Task: estimate the r2SCAN+rVV10 result for Be3Bi2P4 (P21212).
Answer: calculated band-gap energy 0.00 eV

Task: estimate the HSE result for Li$_4$IrO$_4$ (P2/c).
Answer: calculated band-gap energy 1.31 eV

Q: What does r2SCAN+rVV10 give for IrSe$_2$ (iridium diselenide) (Pa-3)?
A: The calculated band-gap energy is 0.00 eV.
In experiments on IrSe2 (Pnma), the optical gap is 1.0 eV (298 K, approximate).

Q: What does r²SCAN give for Co$_2$Ga$_3$ (P4/mmm)?
A: The calculated band-gap energy is 0.00 eV.

Q: What does r²SCAN give for TaMoMn$_4$ (F-43m)?
A: The calculated band-gap energy is 0.00 eV.

Task: estimate the r²SCAN result for ScNb$_3$Fe$_8$ (P-3m1).
Answer: calculated band-gap energy 0.00 eV

Task: estimate the r²SCAN result for TiTa2AgZnSn2Ge (I4).
Answer: calculated band-gap energy 0.00 eV

Q: What does HSEsol give for InSn2I5 (I4/mcm)?
A: The calculated band-gap energy is 1.74 eV.

Task: estimate the r²SCAN result for Bi$_2$O$_3$ (bismuth oxide) (Cmc2$_1$).
Answer: calculated band-gap energy 2.90 eV
When Bi2O3 (α, monoclinic, P21/c) is measured, the band gap is 2.8 eV.

Task: estimate the HSE result for CdFe$_2$Te$_4$ (I-4).
Answer: calculated band-gap energy 1.20 eV

Task: estimate the r²SCAN result for Cu$_2$NiIn (Fm-3m).
Answer: calculated band-gap energy 0.00 eV

Q: What does r²SCAN give for SrGa$_2$GeN$_4$ (Cc)?
A: The calculated band-gap energy is 2.23 eV.

Q: What does r²SCAN give for LaMnFeGaGe (Imm2)?
A: The calculated band-gap energy is 0.00 eV.

Q: What does HSE give for Cd3Cr8GeS16 (P-4m2)?
A: The calculated band-gap energy is 0.73 eV.

Task: estimate the HSE result for monoclinic arsenic telluride.
Answer: calculated band-gap energy 0.77 eV
In the lab, it shows a band gap of 0.46 eV (alpha, monoclinic).

Q: What does HSE give for ZrAuTl (F-43m)?
A: The calculated band-gap energy is 0.53 eV.

Q: What does HSE give for P$_2$SI$_4$ (Fdd2)?
A: The calculated band-gap energy is 2.70 eV.

Task: estimate the HSE result for Y$_8$MnFe$_4$Sc$_2$GaO$_{24}$ (I4$_1$).
Answer: calculated band-gap energy 2.73 eV

Task: estimate the r2SCAN+rVV10 result for Cu$_2$PF (P-1).
Answer: calculated band-gap energy 0.00 eV

Task: estimate the r²SCAN result for KBrO3 (R3m).
Answer: calculated band-gap energy 4.20 eV

Q: What does r2SCAN+U give for Cu$_5$FeSc$_2$Ga$_4$O$_{13}$ (P-6m2)?
A: The calculated band-gap energy is 1.09 eV.

Task: estimate the HSE result for GdCuCr4S8 (F-43m).
Answer: calculated band-gap energy 2.11 eV

Q: What does r²SCAN give for Cr$_2$N (dichromium nitride) (P-31m)?
A: The calculated band-gap energy is 0.00 eV.
Experimentally, it has a band gap of 0 eV (metallic, no gap).

Task: estimate the HSE result for RbK2NaRu2O8 (P21/c).
Answer: calculated band-gap energy 2.40 eV